1. Ga2TeS (space group P4/mmm): PBEsol volume 21.1 A^3/atom
2. tetragonal Co4Ni3Ga (space group I4/mmm), +0.5% equibiaxial strain in (001): PET-OMat-S (machine-learned potential) volume 11.2 A^3/atom
3. tetragonal AgCu3Ga3 (space group I4mm): r²SCAN+SOC volume 14.2 A^3/atom
4. rhombohedral CS14 (space group R-3m): HSE06+D3(BJ) volume 24.8 A^3/atom; vs observed: volume = 25.30 Å³/atom (diffraction)